Computed values

Task: estimate the vdW-DF-cx result for orthorhombic LiLaPbP2 (Pmmm) (-1.5% isotropic strain within the (001) plane).
Answer: computed E_g 0.00 eV

Task: estimate the DFT (PBEsol) result for tetragonal K3Ta2NbO9 (P4/mmm) (+1% isotropic strain within the (110) plane).
Answer: computed E_g 1.54 eV

Task: estimate the hybrid DFT (HSE06) result for cubic SiGe7 (P-43m).
Answer: computed E_g 0.69 eV

Task: estimate the DFT (r2SCAN) result for 10H-zinc sulfide (ε_[0001] = -2.4%, uniaxial).
Answer: computed E_g 2.54 eV
Measurements on unstrained ZnS (phase not stated) find a band gap of 3.6 eV (300 K).

Q: What does DFT (r2SCAN) give for cubic sodium tetrathiotantalate (I-43m)?
A: The computed E_g is 2.54 eV.

Task: estimate the LAK result for monoclinic HfPtS4 (P2/m).
Answer: computed E_g 1.07 eV

Q: What does RPBE give for Y2ScAlN4 (R3m)?
A: The computed E_g is 0.31 eV.

Q: What does DFT (LDA) give for MnVO4 (Cmmm)?
A: The computed E_g is 0.00 eV.

Q: What does DFT (PBEsol) give for trigonal ZrSi3O8 (P3) (1.5 GPa)?
A: The computed E_g is 5.26 eV.

Q: What does DFT (PBEsol) give for orthorhombic MoCrO4 (Cmmm) (remark: doubtful: this method may have relaxed the cell to another structure than the given one)?
A: The computed E_g is 0.00 eV.

Task: estimate the hybrid DFT (HSE06) result for trigonal CdZnTe2 (P3m1) (+1.5% isotropic strain within the (0001) plane).
Answer: computed E_g 1.66 eV

Task: estimate the DFT (PBEsol) result for rhombohedral RuNiSi4 (R-3m) (12 GPa).
Answer: computed E_g 0.00 eV

Q: What does rev-vdW-DF2 give for rhombohedral Li4Cu2AgAl (R-3m)?
A: The computed E_g is 0.00 eV.

Q: What does HSE06@PBE give for trigonal SrZn2P2 (P-3m1) (applied [11-20]–[0001] shear of +3%)?
A: The computed E_g is 1.46 eV.
In experiments on unstrained SrZn2P2 (P-3m1), the band gap is 1.7 eV (powder, diffuse reflectance).

Q: What does revTPSS give for cubic Pt3Sn7 (Im-3m)?
A: The computed E_g is 0.00 eV.

Task: estimate the optB88-vdW result for CuSnO2 (P4mm) (remark: doubtful: it relaxed to a cell whose proportions differ from the given one's by over 8%).
Answer: computed E_g 0.00 eV